Simulation summary

Crystal; Space group; System; experimental value; Functional; Result
InCu7O4; P2/m; +1.5% uniaxial strain along [001]; -; GGA-PBE; "a-axis length 4.380 Å; unit cell dimension b 5.909 Å; c-axis lattice parameter 6.936 Å; mass density 5.857 g/cm^3; average nearest-neighbor distance 1.922 Å; shortest bond length from In to its first coordination sphere 2.499 Å"
zinc-blende ZnS; F-43m; +1.6% uniaxial strain along [001]; unstrained ZnS (F-43m): volume = 19.78 Å³/atom (diffraction); GGA-PBE; average volume per atom 20.3 A^3/atom
Li3SrGaTe4; P-43m, no. 215; -; -; PBE0; calculated band-gap energy 2.20 eV
IrSn4; Ccce, no. 68; -; IrSn4 (I41/acd): volume = 22.66 Å³/atom (diffraction); MACE-MPA-0 (machine-learned potential); average volume per atom 23.6 A^3/atom
ZrTi7Si8; Pmmm, no. 47; uniaxial strain ε = +2% along [100]; -; GGA-PBEsol; "a-axis length 4.242 Å; unit cell dimension b 7.275 Å; c-axis lattice parameter 7.602 Å; mass density 4.608 g/cm^3; average nearest-neighbor distance 2.602 Å; shortest bond length from Si to its first coordination sphere 2.566 Å"
Mg2HgZnSe4; Cm; -; -; GGA-PBE; calculated lowest direct bandgap 0.992 eV
BaLaAg10; Pmmm, no. 47; -; -; GGA-PBE; calculated band-gap energy 0.00 eV
Ag3Cu3SnSb; Pmm2; -1% biaxial strain in the (001) plane; -; PET-OMAD-S (machine-learned potential); average volume per atom 16.3 A^3/atom